Crystal; Space group; System; Functional; Result; lab value
melilite-type Ba2FeSi2O7; -; -; PBE+U; "lattice constant a 8.409 Å; lattice constant c 5.407 Å"; a = 8.319, c = 5.334 Å (1.7 K, neutron powder diffraction)
ordered Si0.5Sn0.5; No. 186; at p = 6 GPa; r2SCAN; theoretical smallest direct gap 0.885 eV; -